Computed values

1. α-quartz SiO2 in P3121, (0001) face, 10.9 Å film: r2SCAN+rVV10 electron affinity 4.40 eV; vs measured: SiO2 (amorphous): electron affinity 0.9 eV (300 K, approximate)
2. Sn2Ge3SiN8 in C2, neutral Ge vacancy (site 1 of 2), 28-atom cell: PBE average outward movement of the atoms coordinating the defect site 0.029 Å, maximum atomic displacement in the host lattice 0.287 Å
3. KRb3Ni2O4 in Amm2: HSE06 (remark: doubtful: it includes the strain energy of another functional's geometry) energy relative to the composition-weighted average of Rb2NiO2 and K2NiO2 in their I4/mmm forms 5.699 meV atom⁻¹
4. CoAu3 in Pm-3m: LAK (remark: not the ground state) theoretical bandgap 0.00 eV
5. hexagonal close-packed Ni, (0001) face, 22.1 Å film: EAM (force field) surface energy γ 1.75 J m-2; vs measured: Ni (Fm-3m): mean surface energy 2.28 J/m² (crystal-vapor)
6. 4H-SiC: PET-OMat-S (machine-learned potential) atomic volume 10.5 Å3/atom; vs measured: SiC (R3m): volume 10.36 Å³/atom (diffraction)
7. ordered GaSe0.5S0.5 in P-3m1, free-standing 2D crystal, 3 layers: MACE-MPA-0+D3(BJ) (machine-learned potential) cleavage energy 0.34 J m-2
8. chalcopyrite CuGaS2 in I-42d, (110) surface, 5.7 Å film: revPBE IP 5.40 eV
9. CdZnSeTe in P3m1, neutral Cd monovacancy, 36-atom cell, from the pure elements: LDA (remark: doubtful: it includes the strain energy of another functional's geometry) formation energy 2.69 eV
10. Cd3Hg3Se2Te4 in P3m1, neutral Hg vacancy (site 2 of 3), 36-atom cell: PW91 theoretical gap between the highest occupied and lowest unoccupied levels 0.000 eV
11. ordered TiSi0.5Ge0.5 in P21/m, neutral Ti monovacancy (site 4 of 4), 32-atom cell, from the pure elements: r2SCAN (remark: doubtful: it includes the strain energy of another functional's geometry) formation energy 2.47 eV
12. YNbN2S in P-6m2, (11-20) face, 5.5 Å film: PBEsol IP 5.41 eV
13. high-temperature clinoenstatite (MgSiO3) in C2/c, (001) face, 4.9 Å film: r2SCAN+rVV10 electron affinity 2.00 eV
14. CoNi2Si6 in Immm: MACE-MPA-0 (machine-learned potential) atomic volume 13.2 Å3/atom
15. WSiGe in Pmmn, (010) surface, 16.0 Å film: PBE E_vac − E_F 4.52 eV
16. TiGeSi in Fdd2, (100) face, 4.9 Å film: PBE average DOS within approximately ±0.2 eV of the Fermi level 0.497 states/eV per atom